{"formula": "Sc4CSeS2", "sg": "P-1", "xc": "r²SCAN", "lattice constant a [Å]": 7.180, "lattice constant b [Å]": 7.265, "lattice constant c [Å]": 7.326, "density [g/cm³]": 4.058, "mean distance to the nearest neighbour [Å]": 2.454, "shortest distance from C to its first shell of neighbours [Å]": 2.305}
{"formula": "Au2CuSnTe4", "sg": "I-42m", "xc": "PET-MAD-S 1.6 (machine-learned potential)", "bulk modulus [GPa]": 54}
{"formula": "intermetallic Fe3Co2Al3", "sg": "R3m", "case": "external pressure of 9 GPa", "xc": "PBEsol+DMFT", "largest lasting moment of a d shell in the paramagnet [μB]": 2.214, "largest instantaneous moment of a d shell [μB]": 2.535}
{"formula": "C11H15CuCl2N2O2", "sg": "P1", "case": "external pressure of 2 GPa", "xc": "r2SCAN+D3(BJ)", "volume [Å³ per atom]": 8.7}
{"formula": "ordered Mg0.5Cd0.5Se", "sg": "P-6m2", "xc": "DFT-LDA", "volume [Å³ per atom]": 24.8}
{"formula": "C16H4Cl4N4", "sg": "P-1", "case": "external pressure of 6 GPa", "xc": "r2SCAN+D3(BJ)-ATM", "volume [Å³ per atom]": 10.1, "expt.": "C16H4Cl4N4 (P-1) at ambient pressure: volume 12.89 Å³/atom (296 K, diffraction)"}
{"formula": "intermetallic TaNbAu8Ag2", "sg": "P4/mmm", "case": "uniaxial strain ε = +1.5% along [001]", "xc": "GGA-PBEsol", "density of states within about 0.4 eV of the Fermi level [states/eV per atom]": 0.457, "uniaxial stress, positive in tension [GPa]": 0.747}
{"formula": "SbBr3", "sg": "P-31m", "xc": "GLLB-SC", "calculated smallest direct gap [eV]": 3.410}
{"formula": "CdSnTeSe", "sg": "P4/mmm", "case": "external pressure of 2 GPa", "xc": "HSE", "calculated band gap [eV]": 0.00}
{"formula": "B-Ta2O5", "xc": "HSE", "volume [Å³ per atom]": 12.0, "expt.": "Ta2O5 (Pmmm): volume 12.73 Å³/atom (diffraction)"}
{"formula": "Nb2WMoSe8", "sg": "Pmm2", "case": "+2.25% uniaxial strain along [100], other dimensions held", "xc": "optB88-vdW", "density of states within about 0.4 eV of the Fermi level [states/eV per atom]": 0.438, "energy relative to the unstrained cell [meV/atom]": 4.973, "uniaxial stress, positive in tension [GPa]": 3.082}
{"formula": "Ru2CaS5O", "sg": "Cm", "case": "uniaxial strain ε = -2% along [100]", "xc": "r²SCAN", "lattice constant a [Å]": 6.185, "lattice constant b [Å]": 10.73, "lattice constant c [Å]": 4.499, "density [g/cm³]": 4.657, "mean distance to the nearest neighbour [Å]": 2.152, "shortest distance from Ca to its first shell of neighbours [Å]": 2.216}
{"formula": "BiSc2SbO6", "sg": "R3", "xc": "r²SCAN", "calculated smallest direct gap [eV]": 3.617}
{"formula": "yttrium scandium zinc nitride (Y3Sc3Zn2N2)", "sg": "R-3m", "xc": "HSE", "density of states within about 0.4 eV of the Fermi level [states/eV per atom]": 0.458}
{"formula": "strontium iron oxide (Sr2Fe2O5)", "sg": "Pbcm", "case": "uniaxial strain ε = +1.6% along [010]", "xc": "r2SCAN+rVV10", "density of states within about 0.4 eV of the Fermi level [states/eV per atom]": 0.185, "spin polarisation near the Fermi level [%]": -71.67, "largest spin moment on one atom [μB]": 3.884, "expt.": "unstrained Sr2Fe2O5 (Pnma): ordered moment 4.5 μB (for Fe, 77 K)"}
{"formula": "C2H14F4O5SeZr", "sg": "P-1", "xc": "r2SCAN+D3(BJ)", "remark": "doubtful", "electron effective mass [electron masses]": 5.74}
{"formula": "cobalt silicide (CoSi2)", "sg": "P6/mmm", "xc": "RPA@r2SCAN", "formation energy [eV per atom]": 0.50, "expt.": "CoSi2 (Fm-3m): formation enthalpy -24.6 kcal/mol, or -0.356 eV/atom (298 K)"}
{"formula": "double perovskite NbCoSr2O6", "sg": "Fm-3m", "xc": "vdW-DF3-opt2", "remark": "doubtful", "hole mass (harmonic mean over directions) [m_e]": 2.990}
{"formula": "UCa2P2O10", "sg": "C2/m", "xc": "r2SCAN+D3(BJ)", "formation energy [eV per atom]": -3.04}
{"formula": "titanium gallium nitride (Ti2GaN)", "sg": "P63/mmc", "case": "uniaxial strain ε = -0.8% along [1-100]", "xc": "MS1", "density of states within about 0.2 eV of the Fermi level [states/eV per atom]": 0.385}
{"formula": "BeZn5S5Se", "sg": "P3m1", "xc": "GGA-PBEsol", "density [g/cm³]": 4.205, "mean distance to the nearest neighbour [Å]": 2.276, "lattice constant a [Å]": 3.757, "lattice constant c [Å]": 18.59, "mean distance from the Be site to its 4 nearest neighbours [Å]": 2.213}
{"formula": "molybdenum iron boride (MoFeB2)", "sg": "Pnma", "xc": "PET-OMat-S (machine-learned potential)", "formation energy [eV per atom]": -0.34}
{"formula": "Cs4Ca4AsPSb2", "sg": "Aem2", "case": "at 1.5 GPa", "xc": "GGA-PBEsol", "electron effective mass [electron masses]": 0.46}
{"formula": "intermetallic Ni6CuAgIn4", "sg": "I4/mmm", "xc": "PET-OMat-S (machine-learned potential)", "volume [Å³ per atom]": 14.6}
{"formula": "yttrium copper indium germanide (Y6Cu6InGe2)", "sg": "C2/m", "case": "external pressure of 10 GPa", "xc": "r²SCAN", "lattice constant a [Å]": 7.958, "lattice constant b [Å]": 13.05, "lattice constant c [Å]": 5.320, "density [g/cm³]": 7.139, "mean distance to the nearest neighbour [Å]": 2.611, "shortest distance from Ge to its first shell of neighbours [Å]": 2.594}
{"formula": "intermetallic W2CoPt2Ni", "sg": "P4mm", "case": "constrained to the Fe2CoPt2Ni lattice", "xc": "GGA-PBEsol", "transverse speed of sound in a polycrystal [km/s]": 3.040, "elastic Debye temperature [K]": 436.5}
{"formula": "intermetallic Ni3AgCu4In4", "sg": "P3m1", "xc": "GGA-PBEsol", "density of states within about 0.4 eV of the Fermi level [states/eV per atom]": 0.454}
{"formula": "manganese chromium titanium selenide (MnCr2TiSe6)", "sg": "R3", "xc": "PET-OMat-S (machine-learned potential)", "volume [Å³ per atom]": 20.7}
{"formula": "eta-AuSn4", "sg": "Ccce", "case": "+1.2% uniaxial strain along [100]", "xc": "GGA-PBEsol", "density of states within about 0.2 eV of the Fermi level [states/eV per atom]": 0.452, "uniaxial stress, positive in tension [GPa]": 0.594}
{"formula": "ordered Si0.5Sn0.5", "sg": "P3m1", "xc": "rVV10", "electron effective mass [electron masses]": 0.12}
{"formula": "intermetallic ZrIr2Co", "sg": "P4/mmm", "case": "-3.6% isotropic strain within the (100) plane", "xc": "mBEEF", "volume [Å³ per atom]": 13.6}
{"formula": "C18H8Se4", "sg": "P21/c", "xc": "HSE06+D3", "calculated band gap [eV]": 2.55}